Calculated properties

GeS2Se2Si (P1, no. 1), Br on the Se site (BrSe), 1 out of 12
functional: revPBE+D3(BJ)
total spin moment ms of the cell: 1 μB
maximum local spin moment: 0.303 μB

wurtzite AlAs (P63mc), (10-10) surface, 10.4 Å film
functional: DFT (PBE)
theoretical lowest direct band-gap energy E_dir: 1.663 eV
lab value: bulk AlAs (cubic, F-43m): smallest direct gap = 2.95 eV

Co2NiSi2V(1 0 0) slab (Pmn21, no. 31), thickness t = 7.3 Å
functional: rVV10
WF: 4.86 eV

SiTi, slab model of the (001) surface, about 10 Å thick, with copper in place of the outermost silicon
functional: LDA (VWN)
near-Fermi-level density of states (DOS, window half-width ≈ 0.2 eV): 0.951 states/eV per atom
spin polarization near the Fermi level: 7.46 %
maximum local spin moment: 0.160 μB

Al2AsInP2(11-20) slab (P3m1, no. 156), thickness t = 6.0 Å
functional: PET-MAD-S 1.6 (machine-learned potential)
surface formation energy: 0.87 J/m2

AsFe2Li2P (P4mm, no. 99), Cr on the Fe site (CrFe), 1 out of 8
functional: DFT (PBE)
near-Fermi-level density of states (DOS, window half-width ≈ 0.4 eV): 0.546 states/eV per atom
spin polarization near the Fermi level: -29.26 %
total spin moment ms of the cell: 4.257 μB
maximum local spin moment: 1.561 μB

CrP2V(0 1 0) slab (Imm2, no. 44), thickness t = 4.7 Å
functional: DFT (PBE)
remark: doubtful
WF: 4.68 eV

As2Ga5P3 (Cm, no. 8), neutral As vacancy (VAs) (site 1 of 2), 30-atom supercell, referenced to the pure elements
functional: MACE-MPA-0 (machine-learned potential)
defect formation enthalpy ΔHf: 2.48 eV

chalcopyrite CuInSe2(1 1 0) slab (I-42d, no. 122), thickness t = 4.1 Å
functional: DFT (PBE)
EA: 4.09 eV
lab value: CuInSe2 (chalcopyrite, I-42d): electron affinity = 4.58 eV (300 K)

Al3CuIrNi(1 1 0) slab (P4mm, no. 99), thickness t = 8.4 Å
functional: DFT (r2SCAN)
remark: doubtful: it includes the strain energy of another functional's geometry
surface formation energy: 1.68 J/m2

OS2Sb2 (C2/m, no. 12), two-dimensional structure, 1 monolayer
functional: HSE06@PBE
theoretical band gap: 2.74 eV

L12 Fe3Ge
functional: MACE-MPA-0 (machine-learned potential)
volume per atom: 12.2 A^3/atom
lab value: Fe3Ge (P63/mmc): volume = 12.21 Å³/atom (diffraction)

Li7Mg (Im-3m, no. 229)
functional: DFT (PBEsol)
density: 0.756 g/cm^3
avg. NN distance rNN: 2.962 Å
cell parameter a: 6.841 Å
mean nearest-neighbour (NN) distance of lithium for a coordination number of 8: 2.962 Å
mean nearest-neighbour (NN) distance of magnesium for a coordination number of 8: 2.962 Å

In2NP(11-20) slab (R3m, no. 160), thickness t = 7.6 Å
functional: DFT (PBE)
remark: doubtful: it includes the strain energy of another functional's geometry
surface formation energy: 0.44 J/m2

AlGaO6Y2 (R-3, no. 148)
functional: BLYP
remark: doubtful: the cell and its end members may not have kept one structure
ΔE_mix vs. R-3c YAlO3 and R-3c YGaO3: 5.266 meV per atom

Co3MgO4(1 0 0) slab (C2/m, no. 12), thickness t = 14.3 Å
functional: DFT (PBEsol)
remark: not the ground state
maximum local spin moment: 2.446 μB

Ag5ClIPS4 (Pm, no. 6)
functional: DFT (PBEsol)
density: 5.492 g/cm^3
avg. NN distance rNN: 2.344 Å
mean nearest-neighbour (NN) distance of iodine for a coordination number of 5: 2.931 Å
mean nearest-neighbour (NN) distance of chlorine for a coordination number of 5: 2.787 Å

TaTi2Se6, P substituting for Se (next to 3 Ti) in a sheet, 5.56% P
functional: DFT (r2SCAN)
WF: 5.21 eV

CsCl-type AlRu, Si on the Al site (SiAl), 1 out of 16
functional: DFT (PBEsol)
cell parameter a: 2.970 Å
average nearest-neighbor distance at the 8-coordinate dopant site: 2.519 Å
relative variation of the volume per atom: -0.561 %

N2NbTa (P-6m2, no. 187)
functional: DFT (PBE)
B0: 327 GPa

MoS10W4 (Cm, no. 8)
functional: MACE-MPA-0+D3(BJ) (machine-learned potential)
B0: 62 GPa

Al3In2Mg3O12Sc (Cm, no. 8)
functional: DFT (r2SCAN)
ΔE_mix vs. R3m InAlMgO4 and R3m ScAlMgO4: 10.34 meV per atom

Li4O4Si (Cmcm, no. 63)
functional: DFT (PBE)
theoretical band gap: 5.31 eV

Al8MoTi3 (Imm2, no. 44), neutral C interstitial (C_{i}), calculated in a cell of 24 atoms
functional: DFT (r2SCAN)
maximum host-atom displacement Δr_max: 0.183 Å